[vdW-DF-cx] C in Fd-3m, -3% uniaxial strain along [001], other dimensions held: energy relative to the unstrained structure = 17.07 meV/atom, axial stress under uniaxial loading (tensile positive) = -32.32 GPa
[RPBE] AlBN2 in Cm, #8: volume = 8.4 Å³ per atom
[DFT-PBEsol] InGaTe2, sheet: computed band gap = 1.31 eV
[HSEsol] AsIn2P in P3m1, #156, +1% biaxial strain in the (0001) plane: computed minimum direct band gap = 0.599 eV
[DFT-r2SCAN] FeMn2Te3 in R32, #155 (remark: doubtful: it includes the strain energy of another functional's geometry): formation energy per atom = -0.19 eV atom⁻¹
[DFT-PBEsol] Fe7Ni in C2/m, #12, +1.6% uniaxial strain along [100]: magnetic moment = 2.26 μB per atom
[DFT-PBE] F6FeLiTl2 in P-3m1, #164: magnetic moment = 0.50 μB per atom
[SCAN] Ge3HfO8 in P2, #3: computed minimum direct band gap = 3.242 eV
[DFT (LDA)] CaO4Zn3 in C2/m, #12: volume = 10.2 Å³ per atom
[DFT-r2SCAN] CoNi2Si in Fm-3m: magnetic moment = 0.47 μB per atom
[DFT-PBE] Ba3O4Sn, nanosheet: computed band gap = 0.76 eV
[RPBE] orthorhombic O3SnSr in Pnma, #62: m_e* = 0.41 mₑ
[DFT-PBEsol] Co4TiW in F-43m, #216 (remark: doubtful): magnetic moment = 0.21 μB per atom
[MACE-MPA-0 (machine-learned potential)] B2NP in Cm, #8, -1.5% biaxial strain in the (001) plane: energy relative to the unstrained structure = 3.548 meV/atom, avg. in-plane stress (+ = tension) = -4.243 GPa
[HSE06@PBE] Sn3Se2S4 in P-1: computed minimum direct band gap = 2.016 eV
[DFT-r2SCAN] PbZrSe3 in P63/mmc: density = 6.461 g/cc, avg. NN distance r_NN = 2.842 Å, a = 7.038 Å, c = 6.415 Å, average of the 12 shortest interatomic distances from the Pb site = 3.631 Å
[DFT-PBEsol] BaFe2S3 in Cmcm, #63, +3% shear strain between [100] and [001]: density of electronic states g(E) within roughly 0.4 eV on either side of the Fermi level = 0.607 states/eV per atom, energy relative to the unstrained structure = 2.384 meV/atom, τ_shear = 1.343 GPa
[DFT-PBEsol] CMg2OSr in P3m1, #156, -0.8% biaxial strain in the (10-10) plane (remark: without LO-TO splitting): highest Γ-point phonon frequency = 507 cm^-1
[PBE+D4] BiSbTe3, nanosheet, +1.5% uniaxial strain in its plane, at right angles to a shortest lattice vector: energy relative to the unstrained structure = 1.181 meV/atom, σ_2D (uniaxial, tensile positive) = 0.813 N/m
[DFT-r2SCAN] HfO7Sr3Ti in I4mm, #107, -1.2% biaxial strain in the (001) plane: volume = 13.6 Å³ per atom
[DFT-PBEsol] Cs in P6_3/mmc, #194: density = 2.034 g/cc, avg. NN distance r_NN = 5.341 Å, a = 5.341 Å, c = 8.784 Å, shortest Cs–X distance (X any atom) = 5.341 Å; vs experimental value: Cs (Im-3m): density = 1.87 g/cm³ (given as relative density)
[revPBE] Hf2PtS8Sn in P2/m, #10, -1.6% uniaxial strain along [100]: m_e* = 0.48 mₑ
[DFT-r2SCAN] C3Nb2W in P-3m1, #164, at 10 GPa: density of electronic states g(E) within roughly 0.2 eV on either side of the Fermi level = 0.384 states/eV per atom
[CHGNet 0.3.0 (machine-learned potential)] MoS4W, nanosheet, +0.5% uniaxial strain in its plane, at right angles to a shortest lattice vector: energy relative to the unstrained structure = 0.120 meV/atom, σ_2D (uniaxial, tensile positive) = 0.270 N/m
[DFT-PBE] rutile F2Mg in P4_2/mnm, #136, +0.8% biaxial strain in the (001) plane: a = 4.722 Å, c = 3.070 Å, density = 3.023 g/cc, avg. NN distance r_NN = 2.019 Å, shortest Mg nearest-neighbour distance = 2.019 Å, longest Mg bond length in the first coordination shell = 2.027 Å; vs experimental value: unstrained F2Mg (sellaite, rutile type, P42/mnm): a = 4.621, c = 3.05 Å (291 K, X-ray diffraction), density = 3.177 g/cm³ (291 K, X-ray diffraction)
[DFT-PBEsol] Ge2NbTi in Cmmm, #65: density of electronic states g(E) within roughly 0.2 eV on either side of the Fermi level = 0.533 states/eV per atom
[DFT-PBEsol] Al2AsP in Pmn2_1, #31, +1.6% biaxial strain in the (001) plane: volume = 22.2 Å³ per atom
[DFT (LDA)] BiO4Ta in Cmcm, #63: volume = 13.7 Å³ per atom; vs experimental value: BiO4Ta (Pnna): volume = 13.72 Å³/atom (diffraction)
[PBE+D3(BJ)] CGeSi8 in Imm2, #44, +3.38% shear strain between [010] and [100]: computed band gap = 0.00 eV
[DFT-PBE] Ni4Pt3 in C2/m, #12, no spin: volume = 13.1 Å³ per atom
[mBJ] Ag7CuO4 in R-3m, #166: orientationally averaged effective hole mass (harmonic average) = 0.676 mₑ
[PBE0] Br3RbSn in Pm-3m, #221, -0.5% biaxial strain in the (111) plane: computed band gap = 2.11 eV